Compound	Symmetry	Method	Remark	Result	measured
Ba3Ta2Se9	#14	LAK	-	average volume per atom 31 A^3/atom	volume 28.37 Å³/atom (273 K, diffraction)
pyrite-type RuSe2	-	PBE+D3	-	formation enthalpy -0.5 eV atom⁻¹	formation enthalpy -38.6 kcal/mol (298 K)
KYbSiS4	#4	HSE06, corrected for spin-orbit coupling	-	theoretical band gap Eg 2.1 eV	KYbSiS4 (monoclinic): band gap 2.34 eV (single crystal)
Gd5Si3	#193	DFT (LDA)	-	average volume per atom 23 A^3/atom	volume 25.19 Å³/atom (diffraction)
InCl3	#12	B3LYP	it relaxed far from the starting structure	theoretical band gap Eg 5.2 eV	-
body-centered cubic V	-	r2SCANh	-	unit cell dimension a 2.989 angstrom	a = 3.04 Å (bcc)
phase II CsNO3	-	MS2	-	average volume per atom 18 A^3/atom	volume 17.70 Å³/atom (diffraction)
monoclinic TlGaSe2	-	DFT (PBEsol)	-	formation enthalpy -0.5 eV atom⁻¹	-
fcc Ag	-	r2SCANh	-	single-crystal elastic constant C33 119 GPa; single-crystal elastic constant C44 44.4 GPa; single-crystal elastic constant C66 44.4 GPa	C44 46 GPa (fcc, single crystal)
calciotantite (CaTa4O11)	-	hybrid DFT (HSE06)	-	unit cell dimension a 6.213 angstrom; lattice parameter c 12.270 angstrom	a = 6.217, c = 12.271 Å (X-ray diffraction)
alpha-SnO	-	r2SCAN+D3	-	average volume per atom 17 A^3/atom	volume 18.13 Å³/atom (296 K, diffraction)
CaTaO2N	#26	r2SCAN+D3	-	unit cell dimension a 7.767 angstrom; unit cell dimension b 5.539 angstrom; lattice parameter c 5.646 angstrom	-
body-centered orthorhombic BeH2	-	r2SCAN+D3	-	formation enthalpy -0.1 eV atom⁻¹	BeH2 (phase not stated): formation enthalpy -19 kJ/mol (298 K)
orthorhombic PdGe	-	optB86b-vdW	-	unit cell dimension a 5.812 angstrom; unit cell dimension b 3.561 angstrom; lattice parameter c 6.263 angstrom	a = 5.782, b = 3.481, c = 6.259 Å (on the paper's own axes)
jacobsite (MnFe2O4)	-	DFT (PBE)	-	unit cell dimension a 8.447 angstrom	a = 8.52 Å (spinel, 298 K)
Pd2Ga	#62	DFT (PBE)	-	average volume per atom 15 A^3/atom	volume 14.43 Å³/atom (295 K, diffraction)